Calculations on Nb2SrPbO6 in P4/mmm, No. 123 with SevenNet-0 (machine-learned potential) yield a bulk elastic modulus of 169 GPa.
Calculations on ZrWAlC in P3m1 (P3m1 order with 33% unlike pairs) with SevenNet-l3i5 (machine-learned potential) yield a bulk elastic modulus of 134 GPa.
Calculations on TiSiN2O in Cc with DFT-PBE yield a bulk elastic modulus of 112 GPa.
With rev-vdW-DF2, we obtain for SnO in P4/nmm, No. 129 (at the lattice parameters of PbO) a bulk elastic modulus of 17 GPa. Experiment gives unstrained SnO (P4/nmm) a bulk modulus of 35 GPa.
With DFT (r2SCAN), we obtain for InScN2 in R-3m, No. 166 a bulk elastic modulus of 200 GPa.
With DFT (LDA), we obtain for Ga3PAsSb in P3m1, No. 156 a bulk elastic modulus of 69 GPa.
Calculations on Zn4Pb7BaS12 in Pm, No. 6 with PET-OMat-S (machine-learned potential) yield a bulk elastic modulus of 29 GPa.
Calculations on δ-WN with DFT-PBEsol yield a bulk elastic modulus of 409 GPa. When it is measured, the bulk modulus is 342 GPa (powder, hydrostatic volume compression).
Calculations on SnSi4C5 in R3m, No. 160 with PET-MAD-S 1.6 (machine-learned potential) yield a bulk elastic modulus of 193 GPa.
Calculations on In in Fm-3m with DFT-PBE yield a bulk elastic modulus of 35 GPa. Experiment gives In (tetragonal, I4/mmm) a bulk modulus of 41.6 GPa (single crystal, 298 K, Reuss value from single-crystal elastic constants).
With DFT-PBEsol, we obtain for Sr2BN2I in R-3m, No. 166 a bulk elastic modulus of 46 GPa.
With SevenNet-l3i5 (machine-learned potential), we obtain for MoW2Si6 in C2/m, No. 12 a bulk elastic modulus of 215 GPa.
With DFT-PBE, we obtain for CsCl-type RhFe a bulk elastic modulus of 196 GPa.
With PET-OMat-S (machine-learned potential), we obtain for Ni3Pd3GeSi2 in P-6, No. 174 a bulk elastic modulus of 173 GPa.
With DFT (LDA), we obtain for MoAs in I41md, No. 109 a bulk elastic modulus of 213 GPa.
Calculations on SnSi5 in I-4m2 with DFT-PBEsol yield a bulk elastic modulus of 81 GPa.
Calculations on B1 AlN with DFT-PBE yield a bulk elastic modulus of 247 GPa. As measured, it has a bulk modulus of 221 GPa (rocksalt).
Calculations on Ge in I4/mmm with PET-OMAD-S (machine-learned potential) yield a bulk elastic modulus of 57 GPa. When Ge (phase not stated) is measured, the bulk modulus is 75.4 GPa (273 K, cubic, from single-crystal elastic constants).
Calculations on Sn4SeTe3 in P4/mmm, No. 123 with PET-OMat-S (machine-learned potential) yield a bulk elastic modulus of 39 GPa.
Calculations on MoTiN2 in R-3m, No. 166 with PET-OMAD-S (machine-learned potential) yield a bulk elastic modulus of 296 GPa.
With DFT (LDA), we obtain for Al4PN3 in P-43m, No. 215 a bulk elastic modulus of 157 GPa.
With DFT (r2SCAN), we obtain for CaLi2 in Fd-3m, No. 227 a bulk elastic modulus of 16 GPa.
Calculations on Sn3GeSi3 in Cm, No. 8 with PET-OMAD-S (machine-learned potential) yield a bulk elastic modulus of 59 GPa.
With DFT (LDA), we obtain for GeSi3 in P2/m, No. 10 a bulk elastic modulus of 91 GPa.
With optB88-vdW, we obtain for body-centered cubic Mo a bulk elastic modulus of 263 GPa. In experiments on it, the bulk modulus is 272 GPa.
With DFT-PBEsol, we obtain for GaAlP2 in P3m1 a bulk elastic modulus of 87 GPa.
With DFT (LDA), we obtain for fcc Ni a bulk elastic modulus of 254 GPa. Experiment gives Ni (Fm-3m) a bulk modulus of 190 GPa (polycrystal, 300 K).
Calculations on SrCaAsBr in P4/mmm with DFT-PBEsol yield a bulk elastic modulus of 41 GPa.
With PET-OMat-S (machine-learned potential), we obtain for NiCoSi2As2 in R3m, No. 160 (remark: doubtful: it relaxed to a cell whose proportions differ from the given one's by over 8%) a bulk elastic modulus of 134 GPa.
With rigid-ion Morse (force field), we obtain for BaGeSi3O9 in P-6c2, No. 188 a bulk elastic modulus of 119 GPa.
With PET-OMat-S (machine-learned potential), we obtain for CuAgNi in P3m1, No. 156 a bulk elastic modulus of 135 GPa.
Calculations on NbW5 in Cmmm with PET-MAD-S 1.6 (machine-learned potential) yield a bulk elastic modulus of 210 GPa.